Simulation summary

We ran r2SCAN+D3(BJ) on the In<sub>Hf</sub> defect (site 2 of 4) in Hf<sub>4</sub>SnS<sub>3</sub>Se<sub>7</sub> in P3m1, #156 (1 in every 12 substituted) and found that its length of lattice vector a is 3.722 Å, its lattice parameter c is 30.74 Å, its average of the 6 shortest interatomic distances from the doping site is 2.707 Å and its lattice volume change on a per-atom basis is 0.263 %.
We ran DFT (LDA) on the Hf<sub>Sc</sub> defect in ScGaAl in P-6m2, #187 (1 in every 12 substituted) (remark: doubtful: it includes the strain energy of another functional's geometry) and found that its ΔE<sub>sub</sub> is 0.57 eV.
We ran DFT (LDA) on a Mg<sub>4</sub>IrPdIn<sub>2</sub>(11-20) slab in P-6m2, #187 (slab thickness = 11.5 Å) (remark: doubtful: it includes the strain energy of another functional's geometry) and found that its specific surface energy is 1.28 J/m².
When the (100) surface of Fe2ZnAl in I-4m2 (5.4 Å film) is calculated with DFT-HSE06, the DOS near E<sub>F</sub> (about ±0.2 eV) is 0.244 states/eV per atom and the maximum spin magnetic moment on a single atom is 3.137 Bohr magnetons.
When ScSbO<sub>4</sub> in I4<sub>1</sub>md, #109 is calculated with MS-B86bl, the calculated largest energy gap near the Fermi level is 1.658 eV and the calculated HOMO-LUMO gap is 1.658 eV.
When ordered GeS<sub>0.2</sub>Se<sub>0.6</sub>Te<sub>0.2</sub> in R3m, #160 is calculated with DFT-PBEsol (remark: doubtful: the gap is so narrow that the bands may be inverted), the hole effective mass (harmonic mean over directions) is 0.259 m_0.
We ran DFT-HSE06 on an ordered Sr<sub>0.2</sub>Ca<sub>0.8</sub>S(100) slab in C2/m, #12 (slab thickness = 11.6 Å) and found that its calculated lowest direct bandgap is 2.241 eV.
When the (10-10) surface of hexagonal Na3P in P63/mmc (12.8 Å film) is calculated with DFT-r2SCAN, the average nearest-neighbor distance is 2.747 Å, the slab thickness between the outermost nuclei is 11.77 Å and the smallest interatomic separation is 2.603 Å.
When Gd substituting for Ti in B2 TiRu in Pm-3m (1 in 16) is calculated with DFT-PBEsol, the length of lattice vector a is 3.068 Å, the average of the 8 shortest interatomic distances from the doping site is 2.743 Å and the lattice volume change on a per-atom basis is 2.097 %.
When the Ta<sub>Ga</sub> defect (site 2 of 2) in gamma-gallium selenide in R3m, #160 (1 in every 14 substituted) is calculated with DFT (LDA), the net magnetic moment of the simulation cell (spin only) is 2 Bohr magnetons and the maximum spin magnetic moment on a single atom is 1.020 Bohr magnetons.
When the Va<sub>O</sub><sup>0</sup> defect (site 3 of 4) in lutetium pyrosilicate in P2<sub>1</sub>/c, #14 (periodic cell with 44 atoms) is calculated with DD-r2SCANH, the calculated largest energy gap near the Fermi level is 5.705 eV and the calculated HOMO-LUMO gap is 5.705 eV. In experiments on undoped Lu2Si2O7 (C2/m), the optical gap is 7.15 eV (10 K, exciton peak in synchrotron VUV luminescence excitation).
We ran DFT-r2SCAN on the Br<sub>S</sub> defect in a sheet of YSI (1 in every 12 substituted) (remark: doubtful) and found that its E<sub>vac</sub> − E<sub>F</sub> is 3.82 eV.
When the N<sub>C</sub> defect (3-fold site) in Y<sub>2</sub>Cr<sub>2</sub>C<sub>3</sub> in C2/m, #12 (1 in every 12 substituted) is calculated with PET-MAD-S 1.6 (machine-learned potential), the ΔE<sub>sub</sub> is -1.50 eV.
We ran DFT-PBEsol on a film, in (0001) orientation, of Pd<sub>3</sub>Ni (thickness ≈ 9 Å, Co substituted for the outermost Pd) and found that its average nearest-neighbor distance is 2.456 Å, its geometric thickness (center to center of the outermost atoms) is 6.275 Å and its nearest-neighbor distance between a substituted site and the rest of the film is 2.413 Å.
When Ruddlesden–Popper Sr<sub>3</sub>Ti<sub>2</sub>O<sub>7</sub> in I4/mmm, #139 is calculated with r2SCAN+rVV10, the calculated largest energy gap near the Fermi level is 2.340 eV and the calculated HOMO-LUMO gap is 2.340 eV. As measured, it has a band gap of 3.22 eV (powder, photoelectrochemical photocurrent spectrum).
We ran DFT-PBEsol on a (10-11) film of ZrGe2O6 (about 12 Å thick (on the ordered crystal's own axes)) and found that its length of lattice vector a is 4.879 Å, its b lattice parameter is 6.686 Å, its average nearest-neighbor distance is 1.875 Å and its geometric thickness (center to center of the outermost atoms) is 11.61 Å.
When WMo<sub>2</sub>VSe<sub>8</sub> in P3m1, #156 is calculated with r2SCAN+rVV10, the DOS near E<sub>F</sub> (about ±0.4 eV) is 0.114 states/eV per atom, the spin polarization near the Fermi level is -21.70 % and the maximum spin magnetic moment on a single atom is 1.085 Bohr magnetons.
When an YFeF<sub>6</sub>(100) slab in C2/m, #12 (slab thickness = 13.1 Å) is calculated with DFT-PBEsol, the maximum spin magnetic moment on a single atom is 4.046 Bohr magnetons.
When a Cs<sub>2</sub>ThCl<sub>6</sub>(111) slab in Fm-3m, #225 (slab thickness = 6.2 Å) is calculated with HSEsol, the ionization potential (IP) is 8.04 eV.
We ran DFT-PBEsol on the (11-20) surface of Cd4SnS4Se in R3m (7.8 Å film) and found that its electron affinity (EA) is 4.43 eV.
We ran DFT-HSE06 on the (11-20) surface of CoPdNi2 in P-6m2 (6.4 Å film) (remark: doubtful: the run may have ended in a false, metastable or unconverged electronic or spin state) and found that its E<sub>vac</sub> − E<sub>F</sub> is 4.31 eV.
We ran DFT-HSE06 on the (11-20) surface of PdSn in P63/mmc (6.1 Å film) and found that its calculated bandgap energy is 0.00 eV. Experimentally, bulk PdSn (B31, Pnma) has a band gap of 0 eV (a metal, no gap).
We ran DFT-HSE06 on a VRh<sub>2</sub>Ga(110) slab in P4/mmm, #123 (slab thickness = 7.9 Å) and found that its calculated bandgap energy is 0.00 eV.
When a TiTaNiAu(110) slab in P4mm, #99 (slab thickness = 6.7 Å) is calculated with DFT-PBEsol, the E<sub>vac</sub> − E<sub>F</sub> is 4.49 eV.
When the Sc<sub>Zn</sub> defect in kesterite-type Cu<sub>2</sub>ZnGeTe<sub>4</sub> (1 in every 4 substituted) is calculated with DFT-HSE06, the calculated HOMO-LUMO gap is 0.000 eV.
We ran DFT-r2SCAN on a LaYNi<sub>4</sub>Sn<sub>2</sub>(11-20) slab in P-6m2, #187 (slab thickness = 8.7 Å) and found that its E<sub>vac</sub> − E<sub>F</sub> is 3.84 eV.
We ran DFT-r2SCAN on the Sc<sub>Zr</sub> defect (site 1 of 2) in Zr<sub>4</sub>C<sub>2</sub>SbS in P-6m2, #187 (1 in every 16 substituted) and found that its DOS near E<sub>F</sub> (about ±0.4 eV) is 0.376 states/eV per atom.
When a RbMgMnCl<sub>6</sub>(100) slab in C2, #5 (slab thickness = 13.0 Å) is calculated with HSEsol, the electron affinity (EA) is 6.10 eV.
We ran revTPSS on the Se<sub>Sb</sub> defect (next to 4 Ga) in ordered Ga<sub>0.6</sub>Al<sub>0.4</sub>P<sub>0.6</sub>Sb<sub>0.4</sub> in R3m, #160 (1 in every 8 substituted) (remark: doubtful: it includes the strain energy of another functional's geometry) and found that its ΔE<sub>sub</sub> is -0.38 eV.
We ran DFT-HSE06 on a LaIr<sub>2</sub>Ge<sub>2</sub>(100) slab in P4/nmm, #129 (slab thickness = 6.4 Å) and found that its DOS near E<sub>F</sub> (about ±0.2 eV) is 0.310 states/eV per atom.
When an ordered ZnS<sub>0.25</sub>Se<sub>0.5</sub>Te<sub>0.25</sub>(11-20) slab in R3m, #160 (slab thickness = 10.0 Å) is calculated with DFT-r2SCAN, the specific surface energy is 0.33 J/m².
When a Ni<sub>5</sub>Cu<sub>4</sub>(001) slab in I4/mmm, #139 (slab thickness = 7.0 Å) is calculated with DFT-r2SCAN, the specific surface energy is 2.14 J/m².